PBEsol+D3(BJ) run on romarchite (SnO), substitutional H impurity at the O site (H_O), under -0.75% of biaxial strain in the (001) plane, 5% H finished: density of states within about 0.4 eV of the Fermi energy = 0.076 states/eV per atom
PET-MAD-S 1.6 (machine-learned potential) run on Ga₂InPt₃La₃ (space group Amm2) finished: bulk modulus K = 80 GPa
rev-vdW-DF2 run on CoC2N2S2 (space group C2/m) finished: maximum local spin moment = 0.776 μB [observed: ordered moment = 3.02 μB (for Co, at 1.5 K, by neutron diffraction, on a powder)]
rev-vdW-DF2 run on γ-GaSe (space group R3m), sheet, 1 layer finished: average nearest-neighbor distance ⟨d_NN⟩ = 2.467 Å, thickness between the outermost atoms = 4.817 Å, length of lattice vector a = 3.783 Å
DFT (PBEsol) run on thortveitite (Sc2Si2O7) (space group C2/m), (110) surface, 5.1 Å film finished: electron affinity (EA) = 3.3 eV
DFT (PBEsol) run on ZrHfC₂ (112̄0) surface (space group R3̄m), 8.2 Å film finished: average nearest-neighbor distance ⟨d_NN⟩ = 2.241 Å, slab thickness d between the centres of the outermost atoms = 6.439 Å, shortest interatomic distance d_min = 2.178 Å
DFT (PBEsol) run on Ru₃Sb (1 1 1) surface (space group Pm3̄m), 4.5 Å film finished: average nearest-neighbor distance ⟨d_NN⟩ = 2.600 Å, slab thickness d between the centres of the outermost atoms = 2.767 Å, shortest interatomic distance d_min = 2.536 Å
DFT (PBEsol) run on BiLaOSe₂ (1 0 0) surface (space group P4/nmm), 6.2 Å film finished: γ_surf = 0.7 J m⁻²
PET-OMAD-S+D3(BJ) (machine-learned potential) run on Sn₂S₃Se (space group R3̄m) finished: bulk modulus K = 45 GPa
DFT (PBEsol) run on TaTiC₂ (101̄0) surface (space group R3̄m), 4.5 Å film finished: E_vac − E_F = 4.4 eV
DFT (PBE) run on Ga2S2Se (space group Imm2), (100) surface, 5.6 Å film finished: average nearest-neighbor distance ⟨d_NN⟩ = 2.268 Å, slab thickness d between the centres of the outermost atoms = 6.313 Å, shortest interatomic distance d_min = 2.217 Å
DFT (LDA) run on La2NiSi3 (space group P-6m2), neutral Ni vacancy, 24-atom cell finished: mean outward relaxation of the nearest neighbours around the defect = 0.215 Å, max. displacement of host atoms = 0.215 Å
PBEsol+D3(BJ) run on InBiSb₄Te₉ (space group Cm), two-dimensional crystal, 2 layers (remark: doubtful) finished: electron affinity (EA) = 4.5 eV
DFT (PBEsol) run on Be2Zn3CdTe6 (space group P1) finished: average volume per atom = 27 Å^3/atom
hybrid DFT (HSE06) run on SnGeSi (1 1 0) surface (space group C2/m), 7.9 Å film, hydrogen-capped finished: calculated direct band gap = 2.756 eV
r²SCAN+rVV10 run on C (space group Fmmm), substitutional B impurity (B_C), 1 in 64 finished: length of lattice vector a = 2.462 Å, cell parameter along the b axis = 4.262 Å, c-axis length = 6.737 Å, mean distance between the dopant and its 3 nearest neighbours = 1.481 Å, volume change per atom = 0.871 %
DFT (LDA) run on θ-CuAl₂ (1 0 0) surface, 5.9 Å film finished: E_vac − E_F = 4.7 eV
RPBE run on L12 Ni₃Mn (1 1 1) surface (space group Pm3̄m), 8.2 Å film finished: net spin moment = 1.4 Bohr magnetons per atom
DFT (LDA) run on AlInNSb (112̄0) surface (space group P3m1), 3.9 Å film finished: ionization potential (IP) = 5.3 eV
EAM (force field) run on MoW₃Ta (space group Fmm2) finished: bulk modulus K = 276 GPa
DFT (PBE) run on YLaTe₆ (space group Amm2), two-dimensional crystal, 2 layers finished: density of states within about 0.2 eV of the Fermi energy = 0.244 states/eV per atom
DFT (PBEsol) run on Pb6SiO8 (space group P63mc) finished: calculated widest band gap in the vicinity of the Fermi level = 2.284 eV, calculated gap between the highest occupied and lowest unoccupied levels = 2.284 eV
DFT (PBEsol) run on BaNCSCl (space group P21/m), neutral C-on-N antisite, 30-atom cell finished: mean outward relaxation of the nearest neighbours around the defect = 0.050 Å, max. displacement of host atoms = 0.230 Å
HSE06@PBE run on β-Y₂Si₂O₇ (space group C2/m) finished: calculated bandgap = 6.6 eV